Formula, Space group, Case, Theory, Heat of formation [eV/atom], expt.
post-perovskite NaOsO₃, -, spin-unpolarized, r²SCAN, -1.33, -
HfSeCl₂, Immm, -, r²SCAN+D4, -1.71, -
Rb6K2O, I4/mmm, -, r²SCAN+rVV10, -0.37, -
Hf₄ZrS₃, P-6m2, -, r²SCAN, -1.34, -
ZnRe₂O₈, P-3m1, -, r²SCAN, -1.75, -
Li₃Be₂I₇, Cmce, -, r²SCAN+rVV10, -0.99, -
Zn₂GaTe₂Cl₃, Cm, -, r²SCAN+rVV10, -0.94, -
Hg7Sb2, R-3m, -, r²SCAN+rVV10, 0.07, -
CsAgZrSe3, Cmcm, -, r²SCAN+rVV10, -1.26, -
BePo, P6₃mc, -, HSE, -0.17, -
TlHgBr₃, Pnma, -, r²SCAN+rVV10, -0.72, -
Ti₄O₇, C2/m, -, r²SCAN+rVV10, -3.31, Ti4O7 (P-1): formation enthalpy = -3389.6 kJ/mol (298 K)
rhombohedral SbI₃, -, -, rev-vdW-DF2, -0.33, formation enthalpy = -95.4 kJ/mol (298 K)
BaCu₂Te₂, I4/mmm, -, r²SCAN, -0.81, -
orthorhombic NaBF₄, -, -, r²SCAN+rVV10, -3.21, "formation enthalpy = -1845 kJ/mol (298 K, Kubaschewski's thermochemical tables)"
BaSb₄Te₃, P4/mmm, -, GGA-PBEsol, -0.23, -
RbNaBeI₄, Pnma, -, r²SCAN, -1.20, -
Li₂ZnMo₂N₄, R-3m, -, r²SCAN, -0.63, -
GaAlS3, Cc, -, r²SCAN+rVV10, -1.03, -
Zr₂TiS₄, C2/m, -, GGA-PBEsol, -1.64, -
Ag₃HgVO₄, P1, -, r²SCAN, -1.18, -
OsIr₃PtBe₃, P4mm, -, BEEF-vdW, -0.46, -
Cu3Au-type MnZn₃, -, -, r²SCAN, -0.10, -
ZrTiB₂C, R3m, -, r²SCAN, -1.00, -
Hf₅O₇F₆, Pmma, -, HSE, -3.74, -
LiInI, C2/m, -, r²SCAN+rVV10, -0.82, -
PbSnTa₂S₄, P-3m1, -, r²SCAN, -0.98, -
NaLiWO₄, Cmcm, -, r²SCAN, -2.34, -
La₃Ga, I-42m, -, r²SCAN+rVV10, -0.32, -
LiAlS₂, P3m1, -, r²SCAN, -1.37, -
LiScTe2, P-3m1, -, r²SCAN+rVV10, -1.40, -
cubic perovskite CsCaBr₃, Pm-3m, -, r²SCAN, -2.25, -